Calculated properties

InGa3P4 (R3m), uniaxially strained by +2.4% along [1-100] by PET-OMat-S (machine-learned potential) → volume 22.5 Å³ per atom
C (carbon), nanosheet, uniaxial strain εyy = -2%, y in-plane and ⊥ shortest lattice vector by AIREBO (force field) → strain energy Es 9.358 meV/atom, uniaxial membrane stress (negative in compression) -6.065 N/m
Mg3CdF8 (Cmmm) by DFT (PBEsol) → d_max from Mg to its first coordination shell 2.050 angstrom
antiperovskite Ca3PbO (Pm-3m) by DFT (LDA) → B0 64 GPa
HgGeSe2 (Pmn21), biaxially strained by -1.2% in the (001) plane by PET-MAD-S 1.6+D3(BJ) (machine-learned potential) (remark: doubtful: it relaxed to a cell whose proportions differ from the given one's by over 8%) → volume 24.3 Å³ per atom
LaCeBr6 (P-6) by PET-OMat-S (machine-learned potential) → volume 32.0 Å³ per atom
KYF4 (potassium yttrium tetrafluoride) (R-3m), uniaxially strained by -3.6% along [11-20] by DFT (PBEsol) → volume 15.5 Å³ per atom; vs experiment: unstrained KYF4 (P32): volume 16.39 Å³/atom (293 K, diffraction)
ZrSiO4 (zirconium silicate) (F-43m) by DFT (PBE) → calculated energy band gap 4.91 eV; vs experiment: ZrSiO4 (I41/amd): band gap 7.1 eV (estimate from synchrotron-excited luminescence spectra)
WMo3SeTe7 (P3m1), biaxially strained by -0.75% in the (0001) plane by rev-vdW-DF2 (remark: doubtful) → hole effective mass (harmonic mean over directions) 1.503 m_0
macedonite (PTO), uniaxially strained by +1.5% along [110] by DFT (PBEsol) → minimum optical phonon frequency ω_min at the Γ point (imaginary modes negative) 74.45 cm⁻¹, ⟨ε∞⟩ 7.357, static refractive index n(0) averaged over directions 2.712; vs experiment: unstrained PbTiO3 (P4mm): electronic permittivity 7 (300 K), refractive index 2.668 (ceramic, at 633 nm, 300 K, ellipsometry)
CdZnSe2 (P3m1), in the CdZnS2 lattice by Stillinger-Weber (force field) → C44 39.76 GPa, ν_VRH 0.329, longitudinal acoustic velocity (polycrystalline average) 4.710 km/s, transverse wave speed cT in a polycrystalline solid 2.377 km/s, θD from elastic constants 282.5 K
InAlN2 (Pmc21) by DFT (PBEsol) → calculated direct band gap 1.336 eV; vs experiment: Al0.5In0.5N (alloy, wurtzite, P63mc): optical gap 2.56 eV (film, sputtered on sapphire, degenerate n-type 10^20-10^21 cm-3, Burstein-Moss shifted)
Cs2PdC2 (P-3m1), at 2 gigapascals by mBJ → calculated direct band gap 2.077 eV
YCo4Ni (P-6m2), [11-20], [0001] shear strain component = +6.75% by DFT (PBE) → density of states within about 0.2 eV of the Fermi energy 1.316 states/eV per atom, DOS spin polarization near EF -73.54 %, largest local magnetic moment (spin contribution) 1.519 μB, strain energy Es 8.132 meV/atom, shearing stress 3.026 GPa
NaYBi (I4/mmm), biaxially strained by -1.5% in the (001) plane by MACE-MPA-0 (machine-learned potential) → strain energy Es 4.079 meV/atom, avg. in-plane stress (+ = tension) -1.561 GPa
BiSe (bismuth monoselenide) (P63/mmc) by PET-OMAD-S (machine-learned potential) (remark: doubtful: it includes the strain energy of another functional's geometry) → energy per atom referenced to the P-3m1 structure 154.6 meV/atom